Computed values

tetragonal Cd$_3$Cl$_2$F$_8$Pb$_2$ (I4/mmm) by r2SCAN+rVV10 → magnetic moment per atom 0.00 μB/atom
monoclinic Ca$_2$O$_6$Sr (C2/c) by r2SCAN+rVV10 → self-trapping energy for holes 0.95 eV, position of the hole polaron level relative to the valence band edge 2.28 eV
1T'''-MoS$_2$ by r2SCAN+rVV10 → cell volume per atom 18.4 A^3/atom; vs experimental value: MoS2 (R3m): volume = 17.61 Å³/atom (diffraction)
CdOS25Zn25 (R3) by GGA-PBEsol → heat of formation -0.83 eV per atom
tetragonal LuMg$_2$ (P4/nmm) by GGA-PBE → magnetic moment per atom 0.00 μB/atom
C in Al20Ga26B2N48 at −1.5% strain by HSE (32% exact exchange) → mixing energy with respect to the strain-free binaries 111 meV per cation
tetragonal BPt$_3$Th (P4mm) by r²SCAN → cell volume per atom 16.7 A^3/atom
MgZn4Cl10 (R-3m) by r2SCAN+rVV10 → heat of formation -1.57 eV per atom
tetragonal BaCaSb (I4/mmm) by r2SCAN+rVV10 → heat of formation -1.16 eV per atom
monoclinic CdLa$_2$Se$_4$ (P2/c) by r2SCAN+rVV10 → calculated bandgap 2.47 eV
orthorhombic IrRe (Pmma), (100) facet by r²SCAN → work function φ 5.45 eV
trigonal F$_3$Y (P$\bar{3}$c1) by r²SCAN → cell volume per atom 11.5 A^3/atom; vs experimental value: F3Y (Pnma): volume = 11.95 Å³/atom (diffraction)
synthetic diamond (C) grown at 830 °C and containing boron impurities at 10^17.4 per cm³ by HSE (25% exact exchange, 33% in cubic BN) defect energies in mass action (remark: in holes, at the solubility limit) → doping limit in cm⁻³ (log10) 15.64
Lu2HfO4I2 (P-3m1) by r2SCAN+D4 → density 8.53 g/cc
tetragonal Ca$_2$LaNSi (P4/mmm) by r2SCAN+rVV10 → magnetic moment per atom 0.00 μB/atom
cubic H$_2$InNi$_6$Sb (Fm$\bar{3}$m), non-spin-polarized by r²SCAN → cell volume per atom 10.4 A^3/atom
nitrogen-doped Ga$_2$O$_3$ with a dopant concentration of 10^17 cm⁻³, grown at 900 °C and anion share 1 by VASP (PBEsol) → E$_A$ − E$_V$ 0.902 eV
cubic K$_2$O$_3$Pb$_2$ (I2$_1$3), nitrogen dopant on an oxygen site by r2SCAN, against HSE06's band edges → acceptor ionization energy 0.91 eV, deepest defect level measured from the nearest band edge 0.91 eV
triclinic Bi$_4$Cl$_7$O$_4$Y (P$\bar{1}$) by HSE06+D3 → heat of formation -1.66 eV per atom
Sr3GaP3 (Cmce) by r²SCAN → calculated bandgap 1.03 eV
TiPt3 (Pmmn), neutral Ti vacancy, Ti-rich by GGA-PBE → E$_f$ 4.47 eV
Ba4Al2Hf2O11 (Cm) by r²SCAN → calculated smallest valence-to-conduction band separation at the same k-point 4.36 eV
NaErCl4 (P2/c) by r2SCAN+rVV10 (remark: 4f moments left out) → magnetic moment per atom 0.00 μB/atom
monoclinic AlAsGa$_2$Se$_3$ (Cm) by the study of doping limits (r2SCAN+rVV10, against HSE06's band edges) → n-type doping limit below the CBM 0.16 eV, E$_F$ − E$_V$ at the p-type doping limit 0.09 eV